How well do first-principles methods describe KTi3Si2O(PO4)6 (P-31c)?

Volume. Calculations give 13.9 Å³/atom with r2SCAN+U. Measurements give 13.62 Å³/atom (diffraction).